DFT results

Formula, Symmetry, Case, Theory, Remark, Result, lab value
orthorhombic Co2GeSiZr, No. 65, "(1,1) superlattice", r2SCAN meta-GGA, -, volume per atom 13.8 Å³/atom, -
tetragonal ordered Sr1.5Ca0.5AgSb, No. 115, -, mBEEF, doubtful: it includes the strain energy of another functional's geometry, formation energy per atom -0.75 eV/atom, -
triclinic ordered Ba0.5Ca0.5Se0.25S0.25Te0.5, No. 2, "(2,2) superlattice", PET-OMAD-S (machine-learned potential), -, bulk elastic modulus 40 GPa, -
tetragonal GePtSi, No. 123, "(2,2) superlattice", r2SCAN meta-GGA, -, electronic DOS in a window of about ±0.4 eV centered on the Fermi energy 0.325 states/eV per atom, -
HNbS2, -, "ultrathin sheet, parallel-stacked bilayer, S on top of S", r2SCAN+D3(BJ), -, interlayer binding energy E_b of the two sheets 0.269 J/m², -
orthorhombic BeMg2SSe2, No. 44, -, r2SCAN meta-GGA, doubtful, electron effective mass m* 0.44 m_e, -
trigonal Fe2In, No. 164, -, r2SCAN meta-GGA, -, volume per atom 14.7 Å³/atom, -
LaScPd2Ga2, P-3m1, -, rMS-RPBEl, doubtful: it includes the strain energy of another functional's geometry, formation energy per atom -0.91 eV/atom, -
orthorhombic zirconium digermanide, No. 70, -, mBEEF, -, electronic DOS in a window of about ±0.4 eV centered on the Fermi energy 0.345 states/eV per atom, -
CsCl-type AlIr, -, -, DFT (PBEsol), -, formation energy per atom -0.94 eV/atom, "formation enthalpy = -185.5 kJ/mol (powder, direct synthesis calorimetry)"
MnSeTe, -, ultrathin sheet, HSE03, doubtful, workfunction 4.85 eV, -
η-AuSn4, Ccce, -, HSE06 hybrid DFT, -, theoretical band gap 0.00 eV, -
tetragonal Cu2HgS4Sb, No. 121, -, PET-MAD-S 1.6 (machine-learned potential), -, volume per atom 21.9 Å³/atom, -
tetragonal ordered Co3Al0.5Ga0.5, No. 129, "(2,2) superlattice", MACE-MPA-0 (machine-learned potential), -, bulk elastic modulus 172 GPa, -
monoclinic NiPd2PtSi2, No. 11, "(2,2) superlattice", MACE-MPA-0 (machine-learned potential), -, formation energy per atom -0.64 eV/atom, -
monoclinic AlK2RhS3Se, No. 8, "(1,1) superlattice", PET-OMAD-S+D3(BJ) (machine-learned potential), -, bulk elastic modulus 66 GPa, -
tetragonal Fe2MnSi, No. 123, -, r2SCAN meta-GGA, -, electronic DOS in a window of about ±0.4 eV centered on the Fermi energy 0.482 states/eV per atom; spin polarization near the Fermi level -19.40 %; largest atomic spin magnetic moment 2.674 μB, -
NbVSe4, R3m, 1 + 1 superlattice, v2-sregTM, -, theoretical band gap 0.00 eV, -
cubic Ni4ScZn, No. 216, -, DFT (PBEsol), -, formation energy per atom -0.42 eV/atom, -
rhombohedral ordered KTa0.5Nb0.5O3, No. 160, "(1,1) superlattice", r2SCAN meta-GGA, -, volume per atom 12.8 Å³/atom, -
monoclinic Al2GaTi2W, No. 12, -, r2SCAN meta-GGA, -, crystal density 6.972 g cm⁻³; mean NN distance 2.689 Å; a-axis length 8.776 Å; unit-cell edge length b 5.116 Å; unit-cell parameter c 5.181 Å; cell angle beta (conventional cell) 124.3 °, -
beta-V2N, P-31m, -, HSE06 hybrid DFT, -, volume per atom 10.1 Å³/atom, -
monoclinic BiCs2SbTe4, No. 6, "(2,2) superlattice", DFT (PBEsol), -, electron effective mass m* 0.14 m_e, -
Co4PtNi, P6/mmm, -, DFT-LDA, -, formation energy per atom 0.05 eV/atom, -